We ran DFT (PBE) on La4PO4Cl [C2/m, no. 12] and found that its formation enthalpy is -3.0 eV per atom.

When Al3Pd2Eu [P6/mmm, no. 191] is calculated with PBE+U, the a-axis length is 9.566 Å and the c-axis lattice parameter is 4.283 Å. Experimentally, Al3Pd2Eu (P6/mmm) has a = 9.46, c = 4.275 Å (diffraction).

We ran PBE+U on Mn2Y3Sb3O14 [R-3m, no. 166] and found that its net magnetic moment μ is 0.0 Bohr magnetons per atom.

We ran DFT (PBEsol) on Pt2Ru2GeSi3 [Pm] and found that its mean atomic volume is 14 A^3/atom.

When α-FeBiO3 (+1.5% (0001) biaxial strain) is calculated with DFT (PBE), the mean atomic volume is 13 A^3/atom. In experiments on unstrained FeBiO3 (R3c), the volume is 12.48 Å³/atom (diffraction).

When TiSrO3 [Pm-3m, no. 221] (in the SrHfO3 lattice) is calculated with DFT (PBEsol), the mean NN distance is 2.218 Å and the ⟨d⟩ from the Ti site to its 6 NNs is 2.048 Å.

When Sn2VSe6 [P-3m1, no. 164] is calculated with PBE+D3(BJ), the density of states within about 0.2 eV of the Fermi energy is 0.365 states/eV per atom, the spin polarisation near the Fermi level is 69.03 % and the largest local magnetic moment (spin contribution) is 1.450 Bohr magnetons.

We ran r2SCAN meta-GGA on AlGaIn2N4 [P2_1, no. 4] and found that its mean atomic volume is 13 A^3/atom.

When CeMg2Si2-type Pd2BaAs2 is calculated with DFT (PBEsol) (remark: without LO-TO splitting), the highest-frequency Γ mode without LO–TO splitting is 221 cm^-1.

We ran DFT (PBEsol) on Ni3Pd3GeSi2 [P-6, no. 174] (under 8 GPa pressure) and found that its a-axis length is 6.079 Å, its c-axis lattice parameter is 3.418 Å, its mass density is 9.476 g/cc, its mean NN distance is 2.341 Å, its smallest first-neighbour distance of nickel is 2.288 Å and its maximum distance from Ni to its first-shell neighbors is 2.324 Å.

We ran rev-vdW-DF2 on HfSSe [P3m1, no. 156] (remark: without LO-TO splitting) and found that its highest-frequency Γ mode without LO–TO splitting is 295 cm^-1.

When Fe7Co [P2/m] (-3% uniaxial strain along [010]) is calculated with r2SCAN meta-GGA, the density of states within about 0.2 eV of the Fermi energy is 0.523 states/eV per atom, the spin polarisation near the Fermi level is -46.08 % and the largest local magnetic moment (spin contribution) is 2.648 Bohr magnetons.

We ran DFT (PBE) on HgCdSeTe [R3m] and found that its mass density is 6.486 g/cc, its mean NN distance is 2.748 Å, its a-axis length is 4.550 Å, its c-axis lattice parameter is 22.26 Å and its ⟨d⟩ from the Cd site to its 4 NNs is 2.773 Å.

We ran PBE+U on Mn2Sr2GeO7 [P-42_1m, no. 113] and found that its largest local magnetic moment (spin contribution) is 3.860 Bohr magnetons.

When Pb2TiNbO6 [P4/mmm] is calculated with DFT (PBE), the total density of states (TDOS) at EF is 0.255 states/eV per atom and the spin polarisation near the Fermi level is 3.90 %.

When CoAl2B6 [R-3m] is calculated with DFT (PBEsol), the density of states within about 0.2 eV of the Fermi energy is 0.379 states/eV per atom, the spin polarisation near the Fermi level is -50.57 % and the largest local magnetic moment (spin contribution) is 1.364 Bohr magnetons.

We ran PET-OMAD-S+D3(BJ) (machine-learned potential) on Au2Sc2O3Se3 [C2, no. 5] (+1% uniaxial deformation along [100], cell otherwise fixed) and found that its strain-induced change in total energy is 1.184 meV atom⁻¹ and its tension-positive uniaxial stress is 2.208 GPa.

When TaBiC2 [R3m, no. 160] is calculated with PBE+D3(BJ) (remark: doubtful: the cell is unstable against strain in DFT), the C11 is 203.8 GPa, the C12 is 84.12 GPa, the C13 is 17.21 GPa, the C33 is 53.35 GPa and the C44 is -13.41 GPa.

When vacancy-ordered double perovskite SnRb2Cl6 is calculated with DFT (PBEsol), the mean atomic volume is 28 A^3/atom. When it is measured, the volume is 28.94 Å³/atom (diffraction).

When ScNbP2I2 [Pm] is calculated with PET-OMAD-S+D3(BJ) (machine-learned potential), the compression modulus is 31 GPa.

When Sn2TiSiO8 [P3m1, no. 156] is calculated with PW91, the calculated bandgap is 2.9 eV.

We ran DFT (PBEsol) on Zn2HgSe3 [Immm, no. 71] (under 7.5 GPa pressure) and found that its mean atomic volume is 18 A^3/atom.

When a sheet of Hf2N2FBr is calculated with r2SCAN+rVV10, the calculated bandgap is 2.8 eV.

When Nb2TaK3O9 [Cmmm, no. 65] (uniaxially strained by +1% along [010]) is calculated with DFT (PBEsol), the average electron effective mass is 0.39 mₑ.

We ran DFT (PBEsol) on CoIn [Pm-3m, no. 221] and found that its net magnetic moment μ is 0.2 Bohr magnetons per atom.

When SnPdAg2 [Pm, no. 6] (-1% (100) biaxial strain) is calculated with LAK, the density of states within about 0.2 eV of the Fermi energy is 0.332 states/eV per atom.

When MnZn3 [P4/mmm] (+1.6% biaxial strain in the (001) plane, other dimensions held) is calculated with DFT-LDA, the calculated bandgap is 0.0 eV.

We ran PW91 on rutile HfO2 [P42/mnm] (remark: doubtful: it includes the strain energy of another functional's geometry) and found that its formation enthalpy is -3.5 eV per atom. Measurements on HfO2 (phase not stated) find a formation enthalpy of -1140 kJ/mol (293 K).

When MgO is calculated with DFT (PBEsol), the a-axis length is 4.210 Å, the mass density is 3.588 g/cc, the mean NN distance is 2.105 Å and the d_min(Mg–any atom) is 2.105 Å. In experiments on MgO (Fm-3m), a = 4.212 Å (powder, 298 K, fine-grained sample, X-ray camera) and the density is 3.58 g/cm³ (Irtran 5).

When MnSrF4 [I4/mcm, no. 140] (in the CaMnF4 lattice) is calculated with PBEsol+U, the largest local magnetic moment (spin contribution) is 4.705 Bohr magnetons.

When SiO2 [Pna2_1, no. 33] is calculated with DFT (PBE) (remark: doubtful), the hole effective mass (harmonic mean over directions) is 2.324 mₑ.

We ran SevenNet-l3i5+D3(BJ) (machine-learned potential) on cubic PbTiO3 [Pm-3m] and found that its mean atomic volume is 12 A^3/atom. As measured, PbTiO3 (P4mm) has a volume of 12.63 Å³/atom (diffraction).